Simulation summary

Task: estimate the DFT (LDA) result for CoC₂N₂S₂ in C2/m, monoclinic (remark: doubtful).
Answer: volume 13.7 Å³ per atom
When it is measured, the volume is 16.55 Å³/atom (2 K, diffraction).

Q: What does optB88-vdW give for ScTe in P-6m2?
A: The volume is 25.9 Å³ per atom.
When ScTe (P63/mmc) is measured, the volume is 24.71 Å³/atom (293 K, diffraction).

Task: estimate the DFT (LDA) result for InAlB₂P₄ in Pmm2, orthorhombic (under 2.5 GPa).
Answer: lowest optical phonon at the zone centre (negative if imaginary) 78.46 cm⁻¹

Task: estimate the PET-OMAD-S (machine-learned potential) result for the aluminum niobium oxide AlNbO₄ in Pnc2, orthorhombic.
Answer: lowest optical phonon at the zone centre (negative if imaginary) 135.2 cm⁻¹, mean lattice thermal conductivity at 300 K 6.094 W/(m K) and mean lattice thermal conductivity at 300 K with a single isotope of each element 6.096 W/(m K)
Experimentally, AlNbO4 (C2/m) has a thermal conductivity of 2 W/(m K) (polycrystal, 90.6% dense, 298 K, laser flash with DSC heat capacity).

Task: estimate the r2SCAN+D3(BJ)-ATM result for Ba4Po3S in Pm-3m.
Answer: formation energy -1.95 eV per atom

Task: estimate the DFT-PBEsol result for Co2InB2 in Cmmm.
Answer: volume 10.1 Å³ per atom

Task: estimate the DFT-PBEsol result for the radium tin fluoride RaSnF₆ in R3̄, rhombohedral.
Answer: volume 15.5 Å³ per atom

Task: estimate the AM05 result for Zn3CdS4 in P-43m.
Answer: energy of mixing from ZnS and CdS in the F-43m structure 15.44 meV/atom

Q: What does r2SCAN+D3(BJ)-ATM+SOC give for Hf₂GeN₄ in I4̄2d, tetragonal?
A: The volume is 12.6 Å³ per atom.

Task: estimate the DFT-PBEsol result for AgZnAsSe₄ in I4̄, tetragonal.
Answer: electron effective mass 0.09 electron masses

Task: estimate the HISS+SOC result for BaHOCl in P6₃mc, hexagonal.
Answer: theoretical band gap 6.94 eV

Task: estimate the DFT (r2SCAN) result for the zirconium fluoride ZrF₄ in Fdd2, orthorhombic (remark: without LO-TO splitting).
Answer: highest zone-center phonon 660 cm⁻¹